DFT results

Task: estimate the MN15 result for alpha-PbO [P4/nmm] ([100] axis strained by +2%, remaining dimensions unchanged).
Answer: computed electronic band gap 3.55 eV
When unstrained PbO (tetragonal alpha-PbO, P4/nmm) is measured, the band gap is 1.9 eV (optical measurement).

Task: estimate the PBEsol+D3(BJ) result for 2H-SnS2 [P-3m1].
Answer: computed electronic band gap 1.34 eV
When it is measured, the band gap is 2.2 eV (2H, indirect).

Q: What does PBEsol+DMFT give for ScTaMoIr [F-43m] (at the lattice parameters of TiTaMoIr)?
A: The computed electronic band gap is 0.00 eV.

Task: estimate the BEEF-vdW result for YCdAl [P6_3/mmc].
Answer: computed electronic band gap 0.00 eV

Task: estimate the MS-B86bl result for Ba2LaTaO6 [C2/m].
Answer: computed electronic band gap 3.86 eV

Task: estimate the r2SCAN result for TiAl2 [Pmmn].
Answer: computed electronic band gap 0.00 eV

Task: estimate the HISS result for RhCo3Ni [Imm2].
Answer: computed electronic band gap 0.00 eV

Task: estimate the HSE06 result for BaCaZnSe3 [P1] (P1 order with 61% unlike pairs).
Answer: computed electronic band gap 2.87 eV

Task: estimate the PBEsol result for TiCo2PdSi5 [P3m1].
Answer: computed electronic band gap 0.00 eV

Q: What does HSE06 give for KMg4As3 [R-3m] (at the lattice parameters of KMg4Sb3)?
A: The computed electronic band gap is 0.87 eV.

Task: estimate the vdW-DF result for ScBiO3 [Cc].
Answer: computed electronic band gap 2.80 eV

Q: What does optB88-vdW give for HfIrSi5 [P4/mmm]?
A: The computed electronic band gap is 0.00 eV.

Q: What does r2SCAN+rVV10 give for Zr4Pt2NiPd [Pm] (-0.8% (001) biaxial strain)?
A: The computed electronic band gap is 0.00 eV.

Q: What does HSE06+D3(BJ) give for C5H5ClIAs [P21/m] (at 2 GPa)?
A: The computed electronic band gap is 3.04 eV.

Task: estimate the PBEsol+D3(BJ) result for Mg2HgZnS4 [Cm] (+1.5% (010) biaxial strain).
Answer: computed electronic band gap 1.43 eV

Task: estimate the HSE06 result for Al5As3Se3 [Pmm2] (at a pressure of 1.5 GPa).
Answer: computed electronic band gap 2.04 eV